Simulation summary

According to r²SCAN, the Mg1 Se2 Te1 Zn2 (010) surface in Cm (6.2 Å slab) has an IP of 5.88 eV. At the TM level, niobium at the zirconium position in a sheet of Hf2 S4 Se2 Zr1 (1/4 substitution) shows an IP of 5.43 eV. At the HISS level, the (11-20) surface of MgHg2Zn2Te5 in R3m (4.5 Å film) shows an IP of 6.08 eV. According to WC, a sheet of W2S3Te (remark: doubtful) has an IP of 5.86 eV. According to SOGGA, the (010) surface of Sb2Se3 in P21/m (4.0 Å film) has an IP of 5.26 eV. When Sb2Se3 (orthorhombic, Pbnm setting, Pnma) is measured, the ionisation energy is 5.13 eV ((100) face, XPS valence band edge and secondary electron cut-off). At the MS-PBEl level, a sheet of Sn3PtS8 in P2/m (1 layer) shows an IP of 6.47 eV. According to HSE, the Sb2 Sr2 Zn1 (100) surface in Cmc21 (9.2 Å slab) has an IP of 3.97 eV. According to vdW-DF3-opt1, the (100) surface of ScIn3AlN5 in Imm2 (6.9 Å film) has an IP of 5.15 eV. According to LDA, the Ba3 O6 Y2 (101) surface in I4/mmm (12.8 Å slab) has an IP of 4.03 eV. At the HLE16 level, the (100) surface of CdHg4Te5 in Imm2 (9.2 Å film) shows an IP of 6.50 eV. According to HSE, the Ag1 Ba2 Cu1 (010) surface in P21/m (4.6 Å slab) has an IP of 2.48 eV. At the r²SCAN level, a two-dimensional crystal of As1 Bi1 Se3 in R3m (layer count 2) shows an IP of 5.70 eV. According to LDA, the ordered Mg0.25Zn0.75Te (11-20) surface in P3m1 (10.8 Å slab) has an IP of 5.60 eV. At the HISS level, the H6 Ir1 K2 Na1 (110) surface in Fm-3m (11.3 Å slab) shows an IP of 5.46 eV. According to rVV10, a (311) surface slab of Li2 O1 (approximately 14 Å thick) has an IP of 4.39 eV. At the r²SCAN level, the (0001) surface of Mg3BN3 in P63/m (6.7 Å film) shows an IP of 5.03 eV. At the HSE level, the Pb4 S1 Se4 Sn1 (010) surface in C2/m (4.3 Å slab) shows an IP of 5.01 eV. At the r²SCAN+rVV10 level, the Al1 Mg2 Na1 S4 (100) surface in I-42m (6.0 Å slab) shows an IP of 6.01 eV. At the GGA-PBEsol level, the K1 Rh1 Te2 (11-20) surface in R3m (6.1 Å slab) shows an IP of 3.43 eV. According to r²SCAN, arsenic at the selenium position (site 1 of 5) in a sheet of ordered GaTe0.375Se0.625 (doped with 10% arsenic) (remark: doubtful) has an IP of 5.69 eV. At the GGA-PBEsol level, the Bi1 Mn1 O3 (100) surface in Pnma (8.4 Å slab) shows an IP of 4.77 eV. According to LDA, the hexagonal LaBr3 (0001) surface (6.7 Å slab) has an IP of 6.80 eV. According to r²SCAN+D4, the Mg1 Se4 Te1 Zn4 (010) surface in Imm2 (8.2 Å slab) has an IP of 5.71 eV. According to HISS, the (100) surface of In2PAs in Pca21 (10.9 Å film) has an IP of 5.55 eV.